Calculated properties

stannite Cu2CdSnSe4 [I-42m] (-2.4% biaxial strain in the (100) plane) was studied in PBEsol, where its energy relative to the unstrained cell equals 5.309 meV/atom and its mean in-plane stress, positive in tension equals -1.501 GPa.

ordered Mg₀.₆₂₅Cd₀.₁₂₅Zn₀.₂₅O [#123] (at p = 2.5 GPa) was studied in PBEsol, where its computed smallest direct gap equals 2.590 eV.

Within OFR2, TiNb₂AlC₃ [#160] is found to have a density of states within about 0.2 eV of the Fermi level of 0.639 states/eV per atom.

RuIr₃ [#65] was studied in r²SCAN, where its density of states within about 0.2 eV of the Fermi level equals 0.860 states/eV per atom, its mean Fermi velocity equals 6.801 10⁵ m/s, its Drude plasma energy (mean over directions) equals 9.917 eV, its resistivity times mean free path, ρλ (mean over directions) equals 4.035 10⁻¹⁶ Ω m² and its energy relative to the I4/mmm structure equals 6.40 meV/atom.

Within WC, In5As4Sb [I-4m2] (+0.8% uniaxial strain along [001]) is found to have a volume of 29.9 Å³ per atom.

Experiment gives unstrained Mn3Pt (Pm-3m) a volume of 14.08 Å³/atom (diffraction). L12 Mn₃Pt (uniaxially strained by +1.2% along [110]) was studied in PBEsol (remark: doubtful), where its volume equals 12.2 Å³ per atom.

HfCrSi₂C₄ [#156] was studied in LDA, where its magnetic moment equals 0.23 μB per atom.

Ca₂Cd₃Se₄Te [#8] (uniaxially strained by +0.75% along [100]) was studied in CAM-B3LYP, where its computed band gap equals 3.70 eV.

Within r2SCAN+rVV10, ordered Ge₀.₂₅Si₀.₇₅ [#67] (remark: doubtful: it includes the strain energy of another functional's geometry) is found to have a formation energy of 0.13 eV per atom.

Within r²SCAN, HgInSe [P-6m2] (remark: doubtful) is found to have a hole mass (harmonic mean over directions) of 0.234 m_e.

Within HSE06, GePtS₃Se [#12] is found to have a computed smallest direct gap of 1.498 eV.

Within HSE06, Pb₃CdTe₄ [#47] is found to have a formation energy of -0.44 eV per atom.

ReIn [#191] (at the lattice parameters of MnIn) was studied in LDA (VWN), where its density of states within about 0.2 eV of the Fermi level equals 0.465 states/eV per atom.

Ti₂InAlC [#123] was studied in r²SCAN, where its computed band gap equals 0.00 eV.

Experimentally, unstrained Co3Si (phase not stated) has a band gap of 0 eV (metallic, no gap). Within TM, Co₃Si [#194] (+3% equibiaxial strain in (101̄0)) is found to have a computed band gap of 0.00 eV.

Within CHGNet 0.3.0+D3(BJ) (machine-learned potential), Rb2BiSbO4 [C2] (+3% uniaxial strain along [100]) is found to have a volume of 20.8 Å³ per atom.